Simulation summary

CoOsO4 (space group Cmmm)
functional: DFT (r2SCAN)
volume: 9.6 Å^3/atom

NSe2Br3 (space group C2)
functional: r2SCAN+D4
mass density: 3.95 g/cm³
decomposition energy ΔEd (compound minus competing phases): 287 meV atom⁻¹

Mn₃Fe₅As₄ (space group No. 99)
functional: DFT (r2SCAN)
ΔEf: -0.23 eV/atom

Rh2PbP2 (space group I4/mmm)
functional: DFT (r2SCAN)
total magnetic moment per atom: 0.00 μB per atom

LiAl₂BrCl₆ (space group No. 9)
functional: TASK
calculated band-gap energy: 7.85 eV

potassium lutetium sulfide (space group No. 166)
functional: r2SCAN+rVV10
volume: 24.3 Å^3/atom
measured: volume 24.61 Å³/atom (301 K, diffraction)

cryolite-type potassium hexafluoroyttrate (space group No. 14)
functional: DFT (r2SCAN)
volume: 18.5 Å^3/atom

cubic strontium hafnium oxide
functional: DD-r2SCANH with spin-orbit coupling
excess of the smallest direct bandgap over the fundamental bandgap at the DD-r2SCANH level: 0.17 eV

Hf3NbOs4 (space group I4/mmm)
functional: DFT (r2SCAN)
total magnetic moment per atom: 0.00 μB per atom

Cs₂MgPt₂Se₄ (space group No. 69)
functional: HSEsol
total magnetic moment per atom: 0.00 μB per atom

K₂MnFeF₆ (space group No. 71)
functional: r2SCAN+U
mass density: 3.51 g/cm³
decomposition energy ΔEd (compound minus competing phases): 2 meV atom⁻¹

Zr₂Ni₉Ir (space group No. 115)
functional: DFT (r2SCAN)
bulk modulus B: 211 GPa

Ba₂LuCuO₄ (space group No. 123)
functional: DFT (r2SCAN)
total magnetic moment per atom: 0.00 μB per atom

Tl₂AgAsS₄ (space group No. 121), gap: HSE06, wavelength: 589, thickness: 500
functional: an independent-particle absorption spectrum (r2SCAN+rVV10, shifted to HSE06's gap)
calculated offset of the absorption edge above Eg: 0.34 eV
variation of the optical absorption onset with polarisation: 0.06 eV
optical absorption coefficient α at 589 nm: 2.91 per μm
photovoltaic efficiency limit for an absorber thickness of 500 nm: 19.3 %
refractive index at 589 nm: 3.23
birefringence (λ = 589 nm): 0.364

Cu2O3 (space group Fdd2)
functional: DFT (r2SCAN)
mass density: 5.93 g/cm³
E_coh per atom: 3.81 eV/atom

NaLuO2 (space group C2/c)
functional: DFT (r2SCAN)
total magnetic moment per atom: 0.00 μB per atom